First-principles data

Within r²SCAN+D3(BJ), Mo4Se7Te (Cm) (+1% uniaxial strain along [001]) (remark: doubtful) is found to have a CBM effective mass of 0.60 m_e.
KNbO<sub>3</sub> (C2/m, #12) was studied in PBEsol, where its volume per atom equals 15.6 Å3/atom. Measurements on KNbO3 (P4mm) find a volume of 12.98 Å³/atom (diffraction).
GaAlBAs3 (P3m1) was studied in LDA, where its C<sub>13</sub> equals 46.34 GPa, its C<sub>33</sub> equals 207.7 GPa, its C<sub>44</sub> equals 45.07 GPa, its Hill-averaged Poisson ratio equals 0.253, its calculated Vickers hardness (empirical relation) equals 7.848 GPa and its longitudinal wave speed c<sub>L</sub> in a polycrystal equals 5.743 km s⁻¹.
Hf<sub>2</sub>ZrNb<sub>2</sub>N<sub>5</sub> (R-3m, #166) (under biaxial strain of -1% in the (0001) plane) was studied in PBE, where its a-axis lattice constant equals 3.143 Å, its c-axis length equals 39.54 Å, its ρ<sub>calc</sub> equals 10.37 g/cm3, its average nearest-neighbour interatomic distance equals 2.233 Å, its shortest bond length from N to its first coordination sphere equals 2.221 Å and its maximum first-shell bond length around nitrogen equals 2.309 Å.
NiTi<sub>2</sub> (Fm-3m, #225) (fixed NiCu<sub>2</sub> cell) was studied in SevenNet-l3i5 (machine-learned potential), where its lowest optical-branch frequency at the BZ center (negative for an imaginary mode) equals 285.9 cm^-1.
Within PBEsol, wurtzite HgTe (initial space group Cmc21) is found to have a bulk modulus K of 42 GPa. In experiments on HgTe (zincblende, F-43m), the bulk modulus is 43 GPa.
cubic perovskite SrTiO<sub>3</sub> (fixed BaTiO<sub>3</sub> cell) was studied in PBE, where its calculated E<sub>g</sub> (direct) equals 2.127 eV. Experimentally, unstrained SrTiO3 (cubic perovskite, Pm-3m) has a smallest direct gap of 3.75 eV (Γ-Γ).
Al<sub>4</sub>PAs<sub>2</sub>Sb (Pmm2, #25) (under biaxial strain of +3% in the (001) plane) was studied in r2SCAN, where its CBM effective mass equals 0.32 m_e.
Within PBE, InBSF<sub>4</sub> (F-43m, #216) (remark: doubtful) is found to have a N(E) within ~0.2 eV of E<sub>F</sub> of 0.094 states/eV per atom.
Within PET-OMat-S (machine-learned potential), TiCrB (P-62m, #189) is found to have a modulus of rigidity (Hill average) of 120.1 GPa, a Hill Young's modulus E<sub>H</sub> of 301.1 GPa, a C<sub>11</sub> of 365.9 GPa, a C<sub>12</sub> of 129.9 GPa, a C<sub>13</sub> of 134.9 GPa and a C<sub>33</sub> of 303.9 GPa.
Pt<sub>2</sub>CuAl (P4/mmm, #123) (+1.2% uniaxial strain parallel to [001]) was studied in PBE, where its N(E) within ~0.2 eV of E<sub>F</sub> equals 0.198 states/eV per atom and its mean carrier speed at the Fermi energy equals 5.761 10⁵ m/s.
Ga<sub>4</sub>Te<sub>2</sub>SeS (P3m1, #156) (under biaxial strain of -1.2% in the (0001) plane) was studied in PBE+D3(BJ), where its strain perpendicular to the (0001) plane equals 0.931 %.
CO2 (P6222) was studied in r2SCAN, where its CBM effective mass equals 1.23 m_e.
Mg<sub>2</sub>CuCd (Fm-3m, #225) was studied in PBEsol (remark: without LO-TO splitting), where its ω<sub>max</sub>(Γ) equals 242 cm^-1.
Within PBE+D3(BJ), TiSn<sub>3</sub>S<sub>4</sub>Se<sub>4</sub> (P3m1, #156) (under biaxial strain of +0.75% in the (0001) plane) is found to have a strain perpendicular to the (0001) plane of -0.596 %.
Fe3Ni3Se8 (C2/m) (-3% biaxial strain in the (001) plane) was studied in LDA, where its total magnetic moment per atom equals 0.07 μ_B/atom.